At the r²SCAN level, fresnoite (Ba$_2$TiSi$_2$O$_8$) shows a phonon frequency ω of the mode with the highest Raman intensity of 865 1/cm, a percent area of the most intense Raman band of 20, an absolute Raman scattering efficiency of the strongest line of 65 ×10⁻⁹ per cm per sr, a Raman efficiency summed over all modes of 320 ×10⁻⁹ per cm per sr and an average electronic dielectric constant of 3.16. At the r²SCAN level, RbBe$_2$(BO$_3$)F$_2$ in R32, #155 shows a phonon frequency ω of the mode with the highest Raman intensity of 347 1/cm, a percent area of the most intense Raman band of 29, an absolute Raman scattering efficiency of the strongest line of 5.7 ×10⁻⁹ per cm per sr, a Raman efficiency summed over all modes of 19 ×10⁻⁹ per cm per sr and an average electronic dielectric constant of 2.16. According to r²SCAN+rVV10 and r²SCAN, ZnC$_4$N$_6$ in Pnma, #62 has a phonon frequency ω of the mode with the highest Raman intensity of 2346 1/cm, a percent area of the most intense Raman band of 16, an absolute Raman scattering efficiency of the strongest line of 180 ×10⁻⁹ per cm per sr, a Raman efficiency summed over all modes of 1100 ×10⁻⁹ per cm per sr and an average electronic dielectric constant of 2.76. According to r²SCAN+rVV10 and r²SCAN, CaAu$_2$SnSe$_4$ in I222, #23 has a phonon frequency ω of the mode with the highest Raman intensity of 183 1/cm, a percent area of the most intense Raman band of 58, an absolute Raman scattering efficiency of the strongest line of 10000 ×10⁻⁹ per cm per sr, a Raman efficiency summed over all modes of 18000 ×10⁻⁹ per cm per sr and an average electronic dielectric constant of 7.21. According to r²SCAN+rVV10 and r²SCAN, SrCaSeS in R3m, #160 has a phonon frequency ω of the mode with the highest Raman intensity of 239 1/cm, a percent area of the most intense Raman band of 60, an absolute Raman scattering efficiency of the strongest line of 15 ×10⁻⁹ per cm per sr, a Raman efficiency summed over all modes of 25 ×10⁻⁹ per cm per sr and an average electronic dielectric constant of 4.70. According to r²SCAN+rVV10 and r²SCAN, CaYAsSe in R3m, #160 has a phonon frequency ω of the mode with the highest Raman intensity of 237 1/cm, a percent area of the most intense Raman band of 64, an absolute Raman scattering efficiency of the strongest line of 2600 ×10⁻⁹ per cm per sr, a Raman efficiency summed over all modes of 4000 ×10⁻⁹ per cm per sr and an average electronic dielectric constant of 8.28. According to r²SCAN+rVV10 and r²SCAN, MgInAlSe$_4$ in I$\bar{4}$, #82 has a phonon frequency ω of the mode with the highest Raman intensity of 128 1/cm, a percent area of the most intense Raman band of 41, an absolute Raman scattering efficiency of the strongest line of 1400 ×10⁻⁹ per cm per sr, a Raman efficiency summed over all modes of 3500 ×10⁻⁹ per cm per sr and an average electronic dielectric constant of 5.40. According to r²SCAN, MnAlSi in Pnma, #62 has a phonon frequency ω of the mode with the highest Raman intensity of 519 1/cm, a percent area of the most intense Raman band of 59, an absolute Raman scattering efficiency of the strongest line of 3500 ×10⁻⁹ per cm per sr, a Raman efficiency summed over all modes of 6000 ×10⁻⁹ per cm per sr and an average electronic dielectric constant of 19.30. According to r²SCAN+rVV10 and r²SCAN, In$_3$AsTeSe$_2$ in Cm, #8 has a phonon frequency ω of the mode with the highest Raman intensity of 74 1/cm, a percent area of the most intense Raman band of 29, an absolute Raman scattering efficiency of the strongest line of 5300 ×10⁻⁹ per cm per sr, a Raman efficiency summed over all modes of 19000 ×10⁻⁹ per cm per sr and an average electronic dielectric constant of 8.40. According to r²SCAN, Y$_4$Zr$_3$O$_{12}$ in P$\bar{1}$, #2 has a phonon frequency ω of the mode with the highest Raman intensity of 437 1/cm, a percent area of the most intense Raman band of 8, an absolute Raman scattering efficiency of the strongest line of 35 ×10⁻⁹ per cm per sr, a Raman efficiency summed over all modes of 420 ×10⁻⁹ per cm per sr and an average electronic dielectric constant of 4.21. According to r²SCAN, Hf$_3$SnO$_8$ in P2, #3 has a phonon frequency ω of the mode with the highest Raman intensity of 426 1/cm, a percent area of the most intense Raman band of 12, an absolute Raman scattering efficiency of the strongest line of 50 ×10⁻⁹ per cm per sr, a Raman efficiency summed over all modes of 420 ×10⁻⁹ per cm per sr and an average electronic dielectric constant of 4.32. At the r²SCAN level, TiSn$_2$O$_4$ in P4$_2$/mbc, #135 shows a phonon frequency ω of the mode with the highest Raman intensity of 652 1/cm, a percent area of the most intense Raman band of 39, an absolute Raman scattering efficiency of the strongest line of 2400 ×10⁻⁹ per cm per sr, a Raman efficiency summed over all modes of 6100 ×10⁻⁹ per cm per sr and an average electronic dielectric constant of 6.48. According to r²SCAN+rVV10 and r²SCAN, BaCaMgSbP in Cmc21 has a phonon frequency ω of the mode with the highest Raman intensity of 292 1/cm, a percent area of the most intense Raman band of 23, an absolute Raman scattering efficiency of the strongest line of 930 ×10⁻⁹ per cm per sr, a Raman efficiency summed over all modes of 4100 ×10⁻⁹ per cm per sr and an average electronic dielectric constant of 8.25. According to r²SCAN, Sr5W3O14 in Cc has a phonon frequency ω of the mode with the highest Raman intensity of 798 1/cm, a percent area of the most intense Raman band of 16, an absolute Raman scattering efficiency of the strongest line of 340 ×10⁻⁹ per cm per sr, a Raman efficiency summed over all modes of 2200 ×10⁻⁹ per cm per sr and an average electronic dielectric constant of 4.10. According to r²SCAN, BaPtTeO6 in P312 has a phonon frequency ω of the mode with the highest Raman intensity of 668 1/cm, a percent area of the most intense Raman band of 59, an absolute Raman scattering efficiency of the strongest line of 510 ×10⁻⁹ per cm per sr, a Raman efficiency summed over all modes of 870 ×10⁻⁹ per cm per sr and an average electronic dielectric constant of 4.02. At the r²SCAN level, antifluorite Ir$_2$P shows a phonon frequency ω of the mode with the highest Raman intensity of 189 1/cm. According to r²SCAN+rVV10 and r²SCAN, Te$_2$SO$_7$ in Pmn2$_1$, #31 has a phonon frequency ω of the mode with the highest Raman intensity of 466 1/cm, a percent area of the most intense Raman band of 15, an absolute Raman scattering efficiency of the strongest line of 320 ×10⁻⁹ per cm per sr, a Raman efficiency summed over all modes of 2200 ×10⁻⁹ per cm per sr and an average electronic dielectric constant of 3.84. According to r²SCAN, Mg$_2$SnSiP$_4$ in I$\bar{4}$, #82 has a phonon frequency ω of the mode with the highest Raman intensity of 303 1/cm, a percent area of the most intense Raman band of 32, an absolute Raman scattering efficiency of the strongest line of 1400 ×10⁻⁹ per cm per sr, a Raman efficiency summed over all modes of 4300 ×10⁻⁹ per cm per sr and an average electronic dielectric constant of 7.97. According to r²SCAN, Ag$_3$GeF$_7$ in Cm, #8 has a phonon frequency ω of the mode with the highest Raman intensity of 90 1/cm, a percent area of the most intense Raman band of 19, an absolute Raman scattering efficiency of the strongest line of 63 ×10⁻⁹ per cm per sr, a Raman efficiency summed over all modes of 330 ×10⁻⁹ per cm per sr and an average electronic dielectric constant of 2.90. According to r²SCAN, half-Heusler TiRhSb has a phonon frequency ω of the mode with the highest Raman intensity of 230 1/cm, a percent area of the most intense Raman band of 78, an absolute Raman scattering efficiency of the strongest line of 7700 ×10⁻⁹ per cm per sr, a Raman efficiency summed over all modes of 9900 ×10⁻⁹ per cm per sr and an average electronic dielectric constant of 17.29. According to r²SCAN, LaNiBi in F$\bar{4}$3m, #216 has a phonon frequency ω of the mode with the highest Raman intensity of 108 1/cm, a percent area of the most intense Raman band of 99, an absolute Raman scattering efficiency of the strongest line of 46000 ×10⁻⁹ per cm per sr, a Raman efficiency summed over all modes of 47000 ×10⁻⁹ per cm per sr and an average electronic dielectric constant of 20.72. At the r²SCAN level, huntite-type YGa3(BO3)4 in R32 shows a phonon frequency ω of the mode with the highest Raman intensity of 375 1/cm, a percent area of the most intense Raman band of 18, an absolute Raman scattering efficiency of the strongest line of 8.4 ×10⁻⁹ per cm per sr, a Raman efficiency summed over all modes of 45 ×10⁻⁹ per cm per sr and an average electronic dielectric constant of 3.33. According to r²SCAN, chalcopyrite AgInS2 in I-42d has a phonon frequency ω of the mode with the highest Raman intensity of 272 1/cm, a percent area of the most intense Raman band of 67, an absolute Raman scattering efficiency of the strongest line of 9400 ×10⁻⁹ per cm per sr, a Raman efficiency summed over all modes of 14000 ×10⁻⁹ per cm per sr and an average electronic dielectric constant of 6.63. At the r²SCAN+rVV10 and r²SCAN level, GaTe in R3m, #160 shows a phonon frequency ω of the mode with the highest Raman intensity of 103 1/cm, a percent area of the most intense Raman band of 93, an absolute Raman scattering efficiency of the strongest line of 10000 ×10⁻⁹ per cm per sr, a Raman efficiency summed over all modes of 11000 ×10⁻⁹ per cm per sr and an average electronic dielectric constant of 8.56. When GaTe (C2/m) is measured, the electronic permittivity is 6.2. According to r²SCAN, Y(HCO$_2$)$_3$ in R3m, #160 has a phonon frequency ω of the mode with the highest Raman intensity of 3066 1/cm, a percent area of the most intense Raman band of 29, an absolute Raman scattering efficiency of the strongest line of 100 ×10⁻⁹ per cm per sr, a Raman efficiency summed over all modes of 360 ×10⁻⁹ per cm per sr and an average electronic dielectric constant of 2.96. At the r²SCAN level, Ag$_3$SiF$_7$ in Cm, #8 shows a phonon frequency ω of the mode with the highest Raman intensity of 75 1/cm, a percent area of the most intense Raman band of 26, an absolute Raman scattering efficiency of the strongest line of 64 ×10⁻⁹ per cm per sr, a Raman efficiency summed over all modes of 240 ×10⁻⁹ per cm per sr and an average electronic dielectric constant of 2.83. At the r²SCAN level, BaLaCuS$_3$ in Pnma, #62 shows a phonon frequency ω of the mode with the highest Raman intensity of 60 1/cm, a percent area of the most intense Raman band of 15, an absolute Raman scattering efficiency of the strongest line of 310 ×10⁻⁹ per cm per sr, a Raman efficiency summed over all modes of 2100 ×10⁻⁹ per cm per sr and an average electronic dielectric constant of 6.64. At the r²SCAN+rVV10 and r²SCAN level, o-SiP shows a phonon frequency ω of the mode with the highest Raman intensity of 262 1/cm, a percent area of the most intense Raman band of 44, an absolute Raman scattering efficiency of the strongest line of 3800 ×10⁻⁹ per cm per sr, a Raman efficiency summed over all modes of 8600 ×10⁻⁹ per cm per sr and an average electronic dielectric constant of 8.45. At the r²SCAN+rVV10 and r²SCAN level, alpha-SnS in Pnma, #62 shows a phonon frequency ω of the mode with the highest Raman intensity of 205 1/cm, a percent area of the most intense Raman band of 57, an absolute Raman scattering efficiency of the strongest line of 42000 ×10⁻⁹ per cm per sr, a Raman efficiency summed over all modes of 74000 ×10⁻⁹ per cm per sr and an average electronic dielectric constant of 12.46. In experiments on it, the electronic permittivity is 19 (single crystal, along b, 300 K, oscillator fit to polarised far-infrared reflectivity). At the r²SCAN level, Rb$_2$Li$_5$B$_7$O$_{14}$ in Ama2, #40 shows a phonon frequency ω of the mode with the highest Raman intensity of 1518 1/cm, a percent area of the most intense Raman band of 10, an absolute Raman scattering efficiency of the strongest line of 5.5 ×10⁻⁹ per cm per sr, a Raman efficiency summed over all modes of 53 ×10⁻⁹ per cm per sr and an average electronic dielectric constant of 2.44. At the r²SCAN level, BaCa(BO$_3$)F in Cm, #8 shows a phonon frequency ω of the mode with the highest Raman intensity of 189 1/cm, a percent area of the most intense Raman band of 14, an absolute Raman scattering efficiency of the strongest line of 14 ×10⁻⁹ per cm per sr, a Raman efficiency summed over all modes of 100 ×10⁻⁹ per cm per sr and an average electronic dielectric constant of 2.81. According to r²SCAN+rVV10 and r²SCAN, SrCaMgBi$_2$ in Cmc2$_1$, #36 has a phonon frequency ω of the mode with the highest Raman intensity of 60 1/cm, a percent area of the most intense Raman band of 22, an absolute Raman scattering efficiency of the strongest line of 2300 ×10⁻⁹ per cm per sr, a Raman efficiency summed over all modes of 11000 ×10⁻⁹ per cm per sr and an average electronic dielectric constant of 10.67.